optPBE-vdW predicts that B20 PtAl (space group No. 198) ((111) biaxial strain, ε = +1.6%) has a density of states within about 0.2 eV of the Fermi energy of 0.234 states/eV per atom, a strain-induced change in total energy of 6.262 meV per atom and a mean biaxial stress (tension positive) of 4.054 GPa.
DFT-LDA gives MgLaZn2Cd (space group No. 119) a density of states within about 0.2 eV of the Fermi energy of 0.817 states/eV per atom.
hybrid DFT (HSE06) gives RbLi2SbBr6 (space group No. 148) ((0001) biaxial strain, ε = -1.6%) (remark: without LO-TO splitting) a highest phonon wavenumber at q = 0 (without LO–TO splitting) of 266 cm-1.
HISS+SOC predicts that InTaSe4 (space group No. 13) (remark: doubtful) has a calculated lowest direct bandgap of 0.583 eV.
HISS gives Zr2Ti2GeSi (space group No. 99) a wavenumber of the lowest-lying optical phonon at the Brillouin zone centre (negative if imaginary) of 139.8 cm-1.
DFT (r2SCAN) gives PdAl2 (space group No. 225) ((001) biaxial strain, ε = +2.4%) a wavenumber of the lowest-lying optical phonon at the Brillouin zone centre (negative if imaginary) of 228.8 cm-1.
PET-MAD-S 1.6 (machine-learned potential) predicts that CaLaIn4 (space group No. 44) has an average volume per atom of 27.3 Å³/atom.
rMS-RPBEl predicts that YCu2GeSi (space group No. 107) has a density of states within about 0.2 eV of the Fermi energy of 0.230 states/eV per atom.
MACE-MPA-0 (machine-learned potential) gives RuNiCu (space group No. 156) a Voigt–Reuss–Hill shear modulus of 90.85 GPa, an E_Hill of 236.3 GPa, an elastic stiffness c11 of 336.4 GPa, an elastic stiffness c12 of 142.8 GPa, an elastic stiffness c13 of 115.5 GPa and an elastic stiffness c33 of 358.9 GPa.
hybrid DFT (HSE06) gives CuZrGe (space group I4/mmm) an average volume per atom of 16.4 Å³/atom.
hybrid DFT (HSE06) gives HfPd6Zn (space group P4/mmm) an average volume per atom of 15.3 Å³/atom.
SCAN gives Au (space group Fm-3m) an average volume per atom of 17.4 Å³/atom. In the lab, it shows a volume of 16.88 Å³/atom (293 K, diffraction).
HSE03 predicts that L12 TiAl3 (space group No. 221) ((001) biaxial strain, ε = -0.5%) (remark: without LO-TO splitting) has a highest phonon wavenumber at q = 0 (without LO–TO splitting) of 358 cm-1.
SevenNet-l3i5 (machine-learned potential) gives CaCdPH (space group No. 166) (keeping the CaZnPH lattice) a wavenumber of the lowest-lying optical phonon at the Brillouin zone centre (negative if imaginary) of 73.87 cm-1.
vdW-DF-cx gives Y4Te3SeS3 (space group C2) an E_form of -1.84 eV per atom.
MN15 predicts that MgZn2SeTe2 (space group No. 44) (shear strain of +6.75% between the [100] and [010] directions) has a calculated lowest direct bandgap of 3.414 eV.
HISS gives K2LuTlI6 (space group No. 146) a calculated VBM–CBM gap of 4.40 eV.
evGW0@r2SCAN predicts that KCd2InSe4 (space group I-42m) has a calculated lowest direct bandgap of 1.738 eV.
DFT (r2SCAN) predicts that Cr3Si (space group Pm-3n) (-2.4% biaxial strain in the (001) plane) has a ρ of 7.046 g/cm^3, an average nearest-neighbor distance of 2.270 angstrom, a d_min(Si–first shell) of 2.445 angstrom, a maximum first-shell bond length around silicon of 2.518 angstrom and a perpendicular strain ε_⊥ along the (001) normal of 1.308 %. Experimentally, unstrained Cr3Si (Pm-3n) has a density of 6.45 g/cm³.
HSE12s+SOC gives Nb4Se3S (space group No. 187) (at 15 GPa) a calculated VBM–CBM gap of 0.00 eV.
hybrid DFT (HSE06) gives GeSi7 (space group No. 25) a calculated VBM–CBM gap of 1.11 eV.
DFT (PBEsol) gives WH (space group No. 194) an average volume per atom of 8.7 Å³/atom.
OFR2 gives Ni5InTe (space group P4/mmm) an E_form of -0.06 eV per atom.
DFT-LDA predicts that Pb4CdS5 (space group No. 166) has a reciprocal of the direction-averaged inverse hole effective mass of 0.238 m_0.
DFT (PBEsol) predicts that Sr2CoIrIn4 (space group No. 38) has a calculated VBM–CBM gap of 0.00 eV.
optB88-vdW gives SnS2 (space group No. 227) an average volume per atom of 23.9 Å³/atom.
hybrid DFT (HSE06) predicts that MgTiO3 (space group Pnma) (on the lattice of MgSiO3) has a calculated VBM–CBM gap of 4.20 eV. In the lab, unstrained MgTiO3 (R-3) shows a band gap of 3.7 eV (298 K).
MS-B86bl predicts that MgZr2Rh (space group No. 99) has an average volume per atom of 19.8 Å³/atom.
DFT (r2SCAN) gives La2PdCu (space group No. 123) an average volume per atom of 24.5 Å³/atom.
OFR2 predicts that Ni2B (space group No. 140) (+2.4% strain along the [001] axis, no transverse cell relaxation) has a density of states within about 0.2 eV of the Fermi energy of 0.597 states/eV per atom, a strain-induced change in total energy of 5.468 meV per atom and a uniaxial stress (tension positive) of 8.675 GPa.
DFT (PBEsol) predicts that TiRhCoNi (space group Pmmm) has a magnetic moment of 0.29 μB/atom.
WC gives CdPtH6 (space group No. 148) an elastic stiffness c33 of 91.26 GPa, an elastic stiffness c44 of 9.31 GPa, a ν_H of 0.346, a longitudinal acoustic velocity (polycrystalline average) of 2.723 km s⁻¹, a v_t (polycrystal) of 1.322 km s⁻¹ and an elastic Debye temperature θ_D of 214.5 K.